Calculated properties

* Cr2SbTe [P-6m2], (11-20) surface, 6.0 Å film: PBEsol magnetization M 1.66 Bohr magnetons per atom
* PdNiGe2 [Pmn21], (100) surface, 5.3 Å film: PBE work function Φ 4.35 eV
* ordered Sn0.5Ge0.5Se2 [P-3m1], V_Se^0 center (next to 3 Sn), 24-atom cell: PBE+D3(BJ) N(E) within ~0.4 eV of EF 0.273 states/eV per atom
* In2NP [P3m1], (11-20) facet, 7.6 Å film: PBEsol ionization potential 5.26 eV
* InGaSc2N4 [P3m1], Si substituting for Ga, 1 in 4: PBEsol (remark: doubtful) ΔE_sub -0.16 eV
* ScIn3Al2N6 [P3m1], V_N^0 center (site 2 of 6), 36-atom cell: PBEsol mean outward NN displacement Δr around the defect -0.059 angstrom, displacement d_max of the most displaced host atom 0.210 angstrom
* ordered In0.5Ga0.5P [P3m1], V_In^0 center, 36-atom cell, from the pure elements: revPBE (remark: doubtful: it includes the strain energy of another functional's geometry) ΔEf 2.88 eV
* SnGe [F-43m], Sb substituting for Sn, 1 in 16: PBEsol ΔE_sub 0.64 eV
* ordered Mg0.5Zn0.5O [Pmmn]: rigid-ion Morse (force field) V/N 9.3 Å^3/atom
* CaV2O6 (calcium metavanadate) [C2/m], (110) facet, 3.4 Å film: PBEsol electron affinity (EA) 4.50 eV
* VTaC2 [I41/amd], Mn_Ta center, 1 in 8: PBEsol ΔE_sub 2.10 eV
* Zr4NbN5 [C2/m]: r²SCAN a-axis lattice constant 10.68 angstrom, b-axis length 3.223 angstrom, length of lattice vector c 7.883 angstrom, lattice angle β of the conventional cell 119.5 degrees
* CaFeCoAs2 [I-4m2], (100) facet, 3.9 Å film: PBE (remark: doubtful) N(E) within ~0.2 eV of EF 1.208 states/eV per atom
* GaSb, (110) film, about 9 Å thick: revPBE ionization potential 4.41 eV
* ordered Zr0.5Ti0.5O2 [I41/a], (001) facet, 7.8 Å film: PBEsol theoretical minimum direct band gap 3.222 eV [experiment: bulk Zr0.5Ti0.5O2 (alloy, Pbcn): band gap 3.65 eV (diffuse reflectance at room temperature)]
* ilmenite cadmium metastannate [R-3], (0001) facet, 9.9 Å film: LDA ionization potential 6.73 eV